First-principles data

[r2SCAN meta-GGA] LuTa2C3 in Immm: formation energy = -0.73 eV per atom
[r2SCAN meta-GGA] monoclinic K4Mg2OSe3 in Cm, (101) facet: surface energy = 0.35 J/m²
[r2SCAN meta-GGA] rhombohedral B2N4Zn3 in R-3m, (0001) facet: surface energy = 0.13 J/m²
[r2SCAN meta-GGA] Li5CuO4 in C2/m: hole self-trapping energy = 0.23 eV, depth of the self-trapped hole's level = 0.85 eV
[r2SCAN meta-GGA] MnPtAu in Imm2: net magnetic moment = 0.00 μB per atom
[r2SCAN meta-GGA] monoclinic O4SbTl in P21/c: density = 8.34 g/cm³, energy above competing phases = 6 meV/atom, cohesive energy = 3.91 eV/atom
[r2SCAN+rVV10] CdAl2SiP4 in I-4, (102) surface: surface energy = 1.02 J/m²
[HSE06 hybrid DFT] Sr2AlPN4 in I-4: calculated band gap = 4.63 eV
[r2SCAN+rVV10] triclinic Bi2F10Hg3O in P1: bulk modulus = 73 GPa
[BEEF-vdW, on RPBE's structures] cubic Laves phase Rh2Y, (111) facet, slab: large: adsorption energy of H by BEEF-vdW = -0.56 eV, adsorption energy of CH3 by BEEF-vdW = 0.04 eV, adsorption energy of H less that of CH3 by BEEF-vdW = -0.60 eV
[HSE06 hybrid DFT] rhombohedral BiO3Rh in R-3: calculated least direct gap = 2.58 eV, calculated band gap with spin-orbit coupling = 2.49 eV, density = 7.11 g/cm³, energy above competing phases = 28 meV/atom [observed: BiO3Rh (Pnma): band gap = 1.3 eV (powder, diffuse reflectance)]
[r2SCAN meta-GGA] BiRuS in P213: net magnetic moment = 0.00 μB per atom
[r2SCAN meta-GGA] monoclinic CuNbO3 in C2/c: volume = 14.4 Å³ per atom [observed: CuNbO3 (C2/m): volume = 13.54 Å³/atom (diffraction)]
[r2SCAN meta-GGA] L12 Al3Sc in Pm-3m: volume = 17.1 Å³ per atom
[r2SCAN+U] trigonal As4HgMnO12 in P-31m: shear modulus = 54 GPa, Young's modulus = 144 GPa
[HSE06+D3] rhombohedral S14SiTi6 in R-3: density = 3.07 g/cm³, energy above competing phases = 72 meV/atom
[r2SCAN meta-GGA] monoclinic O5SnTh2 in P21/m: mean surface energy of the equilibrium shape = 0.55 J/m², share of the equilibrium shape on its main form of face = 55 %, flatness of the equilibrium shape = 2.24, elongation of the equilibrium shape = 1.1, sphericity of the equilibrium shape = 0.76, formation energy of a 5 nm particle = -3.369 eV per atom
[HSE06, as a correction to r2SCAN+rVV10] orthorhombic H2O6Sc2SeY2 in Cmmm, (010) facet (remark: the crystal distorts in a learned potential): ionisation energy by HSE06 at the most stable face = 3.28 eV, electron affinity by HSE06 = 0.78 eV
[r2SCAN meta-GGA] cubic FLi3Se in Pm-3m: volume = 12.4 Å³ per atom
[r2SCAN meta-GGA] cubic AlSc3 in Pm-3m: volume = 21.9 Å³ per atom
[r2SCAN meta-GGA] cubic HgPb3 in Pm-3m: formation energy = 0.02 eV per atom
[r2SCAN meta-GGA] monoclinic CuNa2Se4V in C2: electronic permittivity by r2SCAN = 6.40
[r2SCAN+rVV10] tetragonal Mg25Se27Sn in I4mm, lithium interstitial defect (Li_{i}) (remark: may include the filling of a band): binding energy of one added Li atom = 2.39 eV, voltage for one added Li atom = 2.39 V
[HSE06 hybrid DFT] cubic Bi2Mn3O11Y in Pn-3 (remark: the magnetic order is undecided): net magnetic moment = 0.47 μB per atom